| Compound | Space group | Case | Theory | Remark | Ionisation energy [eV] | expt. |
|---|---|---|---|---|---|---|
| Bi1 Sb3 Te6 | - | neutral V_Te defect (site 1 of 6) in a sheet, cell size N_atoms = 20 | PBEsol | doubtful | 4.79 | - |
| SnGeSiN4 | - | (100) film, about 14 Å thick (on the ordered crystal's own axes) | PBEsol | - | 5.00 | - |
| InI (indium(I) iodide) | Cmcm, No. 63 | (010) facet, 12.5 Å slab | PBE0@PBE | - | 5.12 | - |
| Al1 As1 Ga1 P1(112̄0) slab | P3m1, No. 156 | 9.8 Å slab | HSE06@PBE | - | 5.68 | - |
| ZnH2O2 | - | sheet | PBE | - | 3.97 | - |
| Ba1 Bi1 Li1(101̄0) slab | P6̄2m, No. 189 | 7.3 Å slab | PBE | - | 2.78 | - |
| In3 S1 Se2 | Cm, No. 8 | 2D form, layer count 2 | PBE+D3(BJ) | - | 5.76 | - |
| Cd4 S3 Se1(010) slab | Cm, No. 8 | 6.4 Å slab | PBE+D3 | - | 5.88 | - |
| Hf1 O4 Zr1(001) slab | P2/c, No. 13 | 5.3 Å slab | RPBE | - | 5.40 | - |
| gamma-lithium metaborate(110) slab | - | 4.5 Å slab | PBEsol+D3 | - | 5.98 | - |
| BN (boron nitride) | - | 2D form | LDA | - | 6.16 | - |
| AlOCl (aluminum oxychloride) | Pmmn, No. 59 | 2D form, layer count 3 | PBE+D3(BJ) | - | 7.87 | - |
| CdZnO2 | R3m | (11-20) surface, 5.0 Å film | PBE+D3(BJ) | - | 5.48 | - |
| 2H β-gallium selenide | - | 2D form, thickness 1 layer | PBE+D4 | - | 5.84 | GaSe (P-6m2): ionisation energy = 5.4 eV (ultraviolet photoemission in ultrahigh vacuum) |
| cinnabar-type mercury selenide(101̄0) slab | - | 9.8 Å slab | r²SCAN+rVV10 | - | 6.09 | HgSe (F-43m): ionisation energy = 5.8 eV (photoelectric threshold) |
| monoclinic ZrO2 | P21/c | (001) surface, 10.6 Å film | HSE06@PBE | - | 8.37 | - |
| gamma-indium monoselenide | - | 2D form, layer count 2 | PBE+D3(BJ) | - | 5.63 | - |
| rutile tin dioxide(100) slab | P4₂/mnm, No. 136 | 7.2 Å slab | HSE06@PBE | - | 9.17 | SnO2 (P42/mnm): ionisation energy = 7.9 eV (valence band maximum relative to vacuum) |
| Ga2Al3As5 | Cm | (11-20) surface, 4.0 Å film | LDA | - | 5.58 | - |
| Ag₂Se (silver selenide) | P2₁2₁2₁, No. 19 | (001) facet, 7.7 Å slab | PBEsol | - | 5.19 | - |
| zinc-blende aluminum arsenide(110) slab | F4̄3m, No. 216 | 18.2 Å slab | PBE | - | 5.31 | AlAs (F-43m): ionisation energy = 6 eV |
| Mo1 Se4 W1 | Pmmn, No. 59 | 2D form, thickness 1 layer | LDA | - | 5.50 | - |
| Al2 S1 Te1 | - | 2D form | LDA | doubtful | 5.01 | - |
| SnSiO4 | Pc | (010) surface, 5.3 Å film | HSE06@PBE | - | 9.64 | - |